Calculated properties

r2SCAN+rVV10 run on B8Ce15N25 in R-3c finished: lattice parameter a = 14.133 Å, lattice parameter c = 20.873 Å; vs observed: a = 14.5, c = 21.155 Å (diffraction)
HSE06+D3 run on FeHoO3 perovskite (remark: 4f moments left out) finished: Fe spin moment = 3.96 μB; vs observed: ordered moment = 4.6 μB (for Fe, 43 K)
r2SCAN meta-GGA run on cubic BaF2 in Fm-3m finished: ion-clamped dielectric constant = 2.27; vs observed: electronic permittivity = 2.09
HSE06 hybrid DFT run on Al3O12Sc2Y3 in Ia-3d finished: lattice parameter a = 12.321 Å; vs observed: a = 12.271 Å (garnet)
vdW-DF3-opt2 run on C14 Al2Zr finished: lattice parameter a = 5.269 Å, lattice parameter c = 8.728 Å; vs observed: a = 5.282, c = 8.748 Å (Zn2Mg type)
DFT (PBE) run on delta-S3Y2 finished: formation enthalpy = -2.11 eV per atom; vs observed: formation enthalpy = -1180 kJ/mol (298 K)
revTPSS run on Cr2Se4Zn in Fd-3m finished: atomic volume = 20.7 Å^3/atom
vdW-DF3-opt2 run on wurtzite-derived BeN2Si finished: K0 = 226 GPa
HSE06+D3 run on PtSbY in F-43m finished: calculated direct band gap = 1.30 eV; vs observed: band gap = 0.16 eV (high-temperature resistivity)
r2SCAN0 run on jeppeite (K2O13Ti6), geometry: r2SCAN finished: calculated bandgap energy = 5.55 eV; vs observed: band gap = 3.5 eV (powder)
HSE06 hybrid DFT run on alpha-KLuO8W2 (remark: without LO-TO splitting) finished: highest phonon wavenumber at q = 0 (without LO–TO splitting) = 967 cm-1
DFT (PBE) run on defect chalcopyrite ZnGa2S4 in I-4 finished: lattice parameter a = 5.371 Å, lattice parameter c = 10.505 Å; vs observed: a = 5.274, c = 10.44 Å (thiogallate)
optB86b-vdW run on Ba3Dy2P4S16 in Pbcn finished: lattice parameter a = 19.026 Å, lattice constant b = 10.220 Å, lattice parameter c = 12.581 Å; vs observed: a = 19.112, b = 10.265, c = 12.602 Å (293 K, diffraction, on the paper's own axes)
DFT-LDA run on B2 OsTi in Pm-3m finished: lattice parameter a = 3.040 Å; vs observed: a = 3.077 Å (B2)
HSEsol run on spinel CdCr2S4 in Fd-3m finished: ion-clamped dielectric constant = 7.53; vs observed: electronic permittivity = 7.6 (polycrystal, 295 K, far-infrared spectra)
DFT (PBE) run on B4 OZn finished: G (polycrystalline average) = 41.8 GPa, E_iso = 113 GPa, Poisson's ratio (polycrystalline average) = 0.354, elastic stiffness constant C11 = 189 GPa, elastic stiffness constant C12 = 107 GPa, elastic stiffness constant C13 = 92.8 GPa; vs observed: shear modulus = 45.5 GPa (298 K, isotropic average from single-crystal elastic constants), Young's modulus = 119 GPa (ceramic, 298 K, 0.5% porosity), Poisson's ratio = 0.351 (ceramic, 298 K, 0.5% porosity), C11 = 209.7 GPa (zincite, single crystal, 298 K), C12 = 121.1 GPa (zincite, single crystal, 298 K), C13 = 104.6 GPa (single crystal)
r2SCAN+rVV10 run on delafossite CrCuO2 (remark: in its own antiferromagnetic order) finished: magnetization M = 0.00 μB/atom
r2SCAN+D3 run on tetragonal InSe2Tl in I4/mcm finished: lattice parameter a = 8.080 Å, lattice parameter c = 6.862 Å; vs observed: a = 8.075 Å
QSGW run on rock salt BaO in Fm-3m, geometry: r2SCAN finished: calculated bandgap energy = 5.37 eV; vs observed: band gap = 3.98 eV (NaCl structure, 2 K, direct, at X)
SCAN run on kyawthuite (BiSbO4) in C2/c finished: calculated direct band gap = 3.33 eV
optB88-vdW run on orthorhombic PdSe2 in Pbca (remark: the same as without the splitting, since it is a metal in optB88-vdW) finished: NAC-corrected ω_max at Γ = 243 cm-1
r2SCAN0 run on O6Sr2TaY in P21/c finished: formation enthalpy = -3.50 eV per atom
rVV10 run on Ga3Nb5 in I4/mcm finished: atomic volume = 17.3 Å^3/atom; vs observed: volume = 16.78 Å³/atom (diffraction)
BLYP run on Cl4Te in C2/c (remark: it relaxed far from the starting structure) finished: lattice parameter a = 27.551 Å, lattice constant b = 16.536 Å, lattice parameter c = 25.539 Å, interaxial angle β = 116.91 deg